Simulation summary

NbNi₂ (No. 71) (+2.4% biaxial strain in the (001) plane) was studied in LDA (VWN), where its N(E) within ~0.2 eV of EF equals 0.744 states/eV per atom and its ⟨vF⟩ equals 3.526 10⁵ m/s.

SnSi5 (C2/m) was studied in MACE-MPA-0 (machine-learned potential), where its θD from elastic constants equals 405.9 K.

WReS₃Te (No. 156) (+3.38% shear strain between [0001] and [1-100]) was studied in rVV10, where its lowest ω_opt(Γ) (< 0 if imaginary) equals 15.78 cm⁻¹.

Within SevenNet-0 (machine-learned potential), Mg₃HgS₂Se₂ (No. 160) is found to have a mean atomic volume of 26.0 A^3/atom.

Within PET-OMAD-S (machine-learned potential), hexagonal-diamond germanium (No. 194) (remark: without LO-TO splitting) is found to have a highest-frequency Γ mode without LO–TO splitting of 285 cm⁻¹. As measured, it has a highest zone-centre phonon of 299 cm⁻¹ (4-layer polytype, powder, Raman).

SrAl2S2Se2 (Cccm) was studied in DFT (PBEsol), where its hole effective mass (harmonic mean over directions) equals 0.744 mₑ, its G_VRH equals 22.76 GPa, its E_Hill equals 56.74 GPa, its νH equals 0.246 and its aggregate compressional wave velocity VP equals 4.380 km/s.

Within hybrid DFT (HSE06), Hf₂ZrCN₂ (No. 156) (+1.5% uniaxial strain along [11-20]) is found to have a computed E_gap of 0.00 eV.

Within PET-OMat-S (machine-learned potential), ordered W₁.₅Mo₁.₅Pt (No. 115) is found to have a ΔHf of -0.05 eV atom⁻¹.